According to r2SCAN meta-GGA, Pb4Cd2Se3STe2 (Cm, no. 8) has an electron effective mass m* of 0.22 m_e. According to DFT (PBEsol), Mo2Ru3Ni (P3m1, no. 156) has a volume per atom of 14 Å^3/atom. At the revTPSS level, Pb2FeNbO6 (Fm-3m, no. 225) (remark: not the ground state) shows a magnetic moment of 0.5 μB per atom. At the DFT (PBEsol) level, Cs2ThSnS4 (P2/m, no. 10) shows a total (electronic + ionic) dielectric constant of 25. At the DFT (PBEsol) level, rhombohedral BTO (R3m, no. 160) (+0.8% biaxial strain in the (11-20) plane) (remark: without LO-TO splitting) shows a top zone-centre optical mode of 526 cm-1. As measured, unstrained BaTiO3 (R3m) has a highest zone-centre phonon of 522 cm⁻¹ (single crystal, Raman scattering). At the r2SCAN meta-GGA level, Sr2PbS4 (P21/m, no. 11) (on the lattice of Sr2GeS4) shows a calculated band gap of 1.3 eV. At the BEEF-vdW level, Mo4S5Se3 (Pm) (remark: doubtful: it relaxed to a cell whose proportions differ from the given one's by over 8%) shows a volume per atom of 21 Å^3/atom. According to DFT-LDA, MgHg3S4 (P-43m) has a volume per atom of 24 Å^3/atom. At the HSE06 hybrid DFT level, Ba2PtSe (P4/mmm, no. 123) shows a calculated band gap of 1.7 eV. According to rev-vdW-DF2, WMo2STe3Se2 (Cm, no. 8) (+3% biaxial strain in the (001) plane) has a calculated minimum direct energy gap of 1.003 eV. According to DFT-LDA, Hf3Pd (P4/mmm) has a minimum optical phonon frequency ω_min at the Γ point (imaginary modes negative) of 96.28 cm-1. At the optB86b-vdW level, F (C2/m) shows a calculated band gap of 2.2 eV. According to r2SCAN meta-GGA, InGa3Al2N6 (P3m1, no. 156) has an electron effective mass m* of 0.23 m_e. At the r2SCAN meta-GGA level, ScPdGa5 (P4/mmm, no. 123) shows a N(E) within ~0.2 eV of EF of 0.312 states/eV per atom. According to PET-MAD-S 1.6+D3(BJ) (machine-learned potential), MgCd4Hg3Te8 (P3m1, no. 156) (remark: without LO-TO splitting) has a top zone-centre optical mode of 271 cm-1. According to rVV10, BaSrGe4As4 (P2/m, no. 10) (on the lattice of BaSrGe4P4) has a minimum optical phonon frequency ω_min at the Γ point (imaginary modes negative) of 62.91 cm-1. According to MACE-MPA-0 (machine-learned potential), Mn4ZnSSeTe3 (Cm) (remark: not the ground state) has a Hill-averaged shear modulus GH of 15.59 GPa, a Young's modulus (Voigt–Reuss–Hill average) of 41.61 GPa, a Poisson's ratio from the Hill-averaged bulk and shear moduli of 0.335, a longitudinal wave velocity of the polycrystalline aggregate of 3.731 km/s, a polycrystalline transverse sound velocity of 1.859 km/s and a Debye temperature from elastic wave velocities of 202.9 K. According to MS-B86bl, Ca4P2HI (R-3m, no. 166) has a formation energy of -1.1 eV/atom. At the rVV10 level, germyl chloride (Cmc21, no. 36) (at 4.5 GPa) shows a volume per atom of 13 Å^3/atom. According to DFT (PBEsol), WTi2TaC4 (R3m) has a B0 of 313 GPa. According to HSE06 hybrid DFT, KLi2SbS4 (I-42m, no. 121) has a calculated minimum direct energy gap of 3.300 eV. At the r2SCAN meta-GGA level, Ca2SrTi2O7 (I4/mmm, no. 139) shows a volume per atom of 12 Å^3/atom. At the rev-vdW-DF2 level, AlB2N3 (Cm, no. 8) (+2% biaxial strain in the (001) plane) shows an E(ε) − E(0) of 10.66 meV per atom and a mean biaxial stress (tension positive) of 9.597 GPa. According to PET-OMAD-S (machine-learned potential), Ti6PdAu (Pm-3, no. 200) has a formation energy of -0.4 eV/atom. At the rVV10 level, AsS2 (C2, no. 5) shows a lattice parameter along the a axis of 14.70 angstrom, a lattice parameter b of 4.087 angstrom, a lattice parameter c of 11.41 angstrom, a volumetric mass density of 3.252 g/cm3, an average nearest-neighbour interatomic distance of 2.231 angstrom and a β (conventional cell) of 124.1 degrees. At the DFT (PBEsol) level, CuGaCl4 (I-4) (+1% biaxial strain in the (001) plane) shows a calculated band gap of 2.1 eV. According to DFT (PBEsol), lithium zinc bromide (I-4, no. 82) has an electron effective mass m* of 0.38 m_e. At the optB86b-vdW level, HfSn2S6 (R-3, no. 148) (at 0.5 GPa) shows a volume per atom of 23 Å^3/atom. According to r2SCAN meta-GGA, ZrTi3N2 (Imma, no. 74) has a volumetric mass density of 5.486 g/cm3, an average nearest-neighbour interatomic distance of 2.105 angstrom, a lattice parameter along the a axis of 6.194 angstrom, a lattice parameter b of 6.999 angstrom, a lattice parameter c of 7.341 angstrom and an average Zr-site bond length (3 nearest neighbors) of 2.202 angstrom. At the DFT-LDA level, Nb4TeS (Imma, no. 74) (remark: doubtful: it includes the strain energy of another functional's geometry) shows a formation energy of -0.5 eV/atom. At the HSE06 hybrid DFT level, Nb6Cu3Ag (Amm2, no. 38) (-1.5% biaxial strain in the (010) plane) shows a N(E) within ~0.2 eV of EF of 0.438 states/eV per atom, an E(ε) − E(0) of 7.213 meV per atom and a mean biaxial stress (tension positive) of -4.974 GPa. At the DFT (PBEsol) level, CaNiZnAl2 (I4mm, no. 107) (on the lattice of SrNiZnAl2) (remark: without LO-TO splitting) shows a top zone-centre optical mode of 296 cm-1.